* AlB2N3 [P3m1, trigonal], +1% uniaxial strain along [11-20]: r2SCAN cell parameter a 2.753 Å, lattice parameter c 6.757 Å, crystal density 3.371 g cm⁻³, mean nearest-neighbour (NN) spacing 1.591 Å, shortest N–X distance (X in the first shell) 1.522 Å, mean transverse normal strain -0.187 %
* ZrSnSSe3 [Cm, monoclinic]: r2SCAN+D3(BJ) cell parameter a 6.537 Å, unit-cell parameter b 3.775 Å, lattice parameter c 12.27 Å, crystal density 5.255 g cm⁻³, mean nearest-neighbour (NN) spacing 2.655 Å, lattice parameter β (conventional cell) 90.00 deg
* BaIrNiCu [R3m]: r2SCAN cell parameter a 4.237 Å, lattice parameter c 16.20 Å, crystal density 8.940 g cm⁻³, mean nearest-neighbour (NN) spacing 2.582 Å, shortest Ni–X distance (X in the first shell) 2.452 Å, first-shell Ni bond distance (max.) 2.507 Å
* MnP-type nickel monosilicide, +2% biaxial strain in the (100) plane: r2SCAN cell parameter a 5.051 Å, unit-cell parameter b 3.389 Å, lattice parameter c 5.691 Å, crystal density 5.917 g cm⁻³, mean nearest-neighbour (NN) spacing 2.274 Å, shortest Si–X distance (X in the first shell) 2.274 Å [lab value: NiSi (Pnma): a = 5.175, b = 3.332, c = 5.609 Å (diffraction, on the paper's own axes); unstrained NiSi (orthorhombic, Pnma): density = 5.92 g/cm³ (theoretical density)]
* cesium lead bromide [R-3c, rhombohedral], +1.5% biaxial strain in the (0001) plane: HSE06 cell parameter a 8.583 Å, lattice parameter c 19.72 Å, crystal density 4.591 g cm⁻³, mean nearest-neighbour (NN) spacing 3.167 Å, shortest Pb–X distance (X in the first shell) 3.025 Å, first-shell Pb bond distance (max.) 3.025 Å [lab value: unstrained CsPbBr3 (orthorhombic, Pnma): density = 4.87 g/cm³ (300 K)]
* LaAu2In2 [I4/mmm]: r2SCAN cell parameter a 4.408 Å, lattice parameter c 12.36 Å, crystal density 10.54 g cm⁻³, mean nearest-neighbour (NN) spacing 2.881 Å
* SnHgS2 [P3m1, trigonal]: HSE06 cell parameter a 3.656 Å, lattice parameter c 10.54 Å, crystal density 5.218 g cm⁻³, mean nearest-neighbour (NN) spacing 2.836 Å, shortest Sn–X distance (X in the first shell) 2.563 Å, first-shell Sn bond distance (max.) 2.563 Å
* ordered Mg0.4Cd0.6S0.8Se0.2 [R3m, rhombohedral]: HSE06 cell parameter a 4.135 Å, lattice parameter c 50.71 Å, crystal density 3.934 g cm⁻³, mean nearest-neighbour (NN) spacing 2.512 Å, shortest S–X distance (X in the first shell) 2.450 Å, first-shell S bond distance (max.) 2.553 Å
* AlSc2In [Cmcm]: r2SCAN (remark: doubtful: two programs disagree under PBEsol) cell parameter a 6.629 Å
* ordered Ta1.5Nb1.5Pt [R32, rhombohedral]: r2SCAN cell parameter a 7.305 Å, lattice parameter c 8.962 Å, crystal density 14.58 g cm⁻³, mean nearest-neighbour (NN) spacing 2.652 Å
* Zr2PdSi2 [Immm]: r2SCAN cell parameter a 3.809 Å, unit-cell parameter b 5.405 Å, lattice parameter c 8.249 Å, crystal density 6.747 g cm⁻³, mean nearest-neighbour (NN) spacing 2.557 Å
* Sc2Ru3Sn [C2/m, monoclinic]: r2SCAN cell parameter a 7.878 Å, unit-cell parameter b 4.551 Å, lattice parameter c 5.432 Å, crystal density 8.729 g cm⁻³, mean nearest-neighbour (NN) spacing 2.709 Å, mean bond length at the Ru site for 8-fold coordination 2.763 Å